beta-Ge3N4
functional: PBE
remark: doubtful: it includes the strain energy of another functional's geometry
formation energy: -0.03 eV per atom
lab value: Ge3N4 (phase not stated): formation enthalpy -61.9 kJ/mol (298 K)

Au2CdInSn (P-6m2)
functional: SevenNet-l3i5 (machine-learned potential)
formation energy: -0.21 eV per atom

Ge3Si3N8 (P-6, #174)
functional: rev-vdW-DF2
formation energy: -0.60 eV per atom

Cu6SbAsSe8 (Amm2, #38)
functional: MS2
remark: doubtful: it includes the strain energy of another functional's geometry
formation energy: -0.09 eV per atom

rutile MgF2
functional: LDA
formation energy: -3.82 eV per atom
lab value: formation enthalpy -1124 kJ/mol (298 K, experimental value from the JANAF tables)

Ti3ZrN4 (C2/m, #12)
functional: PET-OMAD-S (machine-learned potential)
formation energy: -1.93 eV per atom

Bi2MgO6 (P4_2/mnm, #136)
functional: PBEsol
formation energy: -1.31 eV per atom

GeCSi10 (Cm, #8)
functional: PBEsol
formation energy: 0.16 eV per atom

YInSi2O7 (C2)
functional: PBEsol
remark: doubtful: it includes the strain energy of another functional's geometry
formation energy: -2.77 eV per atom

Cs3P2Cl9 (P-3m1, #164)
functional: r²SCAN
formation energy: -1.42 eV per atom

Mg12As6BiP (R-3m, #166)
functional: PET-OMAD-S (machine-learned potential)
formation energy: -0.39 eV per atom

Al3YPN3 (Cm, #8)
functional: PBE
formation energy: -1.11 eV per atom

KCu3S2 (C2/m)
functional: PBEsol
formation energy: -0.50 eV per atom

WSeTe (Pm, #6), two-dimensional structure, 1L
functional: r²SCAN+D3(BJ)
formation energy: -0.24 eV per atom

Ga3InAsPSb2 (Cm, #8)
functional: r²SCAN+SOC
formation energy: -0.30 eV per atom

C4As3PTe2, two-dimensional structure
functional: PBEsol
formation energy: 0.81 eV per atom